Q: What does HSE06 give for Ga2InN6Sc3 in Pmmm?
A: The calculated minimum direct band gap is 1.659 eV.

Q: What does DD-r2SCANH give for ordered ZnS0.25Se0.75 in P-43m (under 6 GPa pressure)?
A: The calculated minimum direct band gap is 3.229 eV.

Q: What does TASK give for LiNaS4V2 in P-3m1?
A: The calculated minimum direct band gap is 0.936 eV.

Q: What does HSE06 give for GaIn2N6Sc3 in P3m1 (+1.12% shear deformation between [1-100] and [0001])?
A: The calculated minimum direct band gap is 2.288 eV.

Task: estimate the HSE06 result for chalcopyrite-type Sb2SnZn.
Answer: calculated minimum direct band gap 0.491 eV
As measured, it has a band gap of 0.4 eV.

Q: What does HSE06 give for Mg2O7SrTi2 in Imm2?
A: The calculated minimum direct band gap is 4.566 eV.

Task: estimate the HSEsol result for La3O7Ta in C2221.
Answer: calculated minimum direct band gap 5.436 eV
In the lab, La3O7Ta (orthorhombic weberite, Cmcm) shows a band gap of 4.6 eV.

Q: What does HSE06 give for PSbSnSr2 in P21/m (constrained to the Sr2SbSnAs lattice)?
A: The calculated minimum direct band gap is 1.120 eV.

Q: What does HSE06 give for BaSn2Te4Tl2 in C2/m (uniaxially strained by -1.5% along [010])?
A: The calculated minimum direct band gap is 1.134 eV.

Task: estimate the TASK result for Ga2LiRbS4 in I-4 (+3% (100) biaxial strain).
Answer: calculated minimum direct band gap 3.765 eV

Task: estimate the r²SCAN result for AgZnAsO4 in I-4 (+1.5% biaxial strain in the (001) plane).
Answer: calculated minimum direct band gap 2.092 eV

Q: What does sX-LDA give for CdHgS4Zn2 in Cm (uniaxially strained by +1.5% along [010])?
A: The calculated minimum direct band gap is 1.762 eV.

Task: estimate the DD-RSH-CAM result for β-cristobalite O2Si in I-42d (+4.5% (100) biaxial strain, out-of-plane dimension fixed).
Answer: calculated minimum direct band gap 10.68 eV
Experimentally, unstrained O2Si (P42/mnm) has an optical gap of 8.75 eV (single crystal, 290 K, optical absorption threshold).

Q: What does DD-r2SCANH give for HfO6ScTa in P42nm?
A: The calculated minimum direct band gap is 5.903 eV.

Q: What does optB88-vdW give for Cd2Na2SSe2 in C2/m?
A: The calculated minimum direct band gap is 1.213 eV.

Task: estimate the HSE06 result for Ni4Sb4Ti2Zr in I-42m (+4.5% shear deformation between [100] and [001]).
Answer: calculated minimum direct band gap 1.337 eV, E(ε) − E(0) 7.845 meV atom⁻¹ and shear stress 2.986 GPa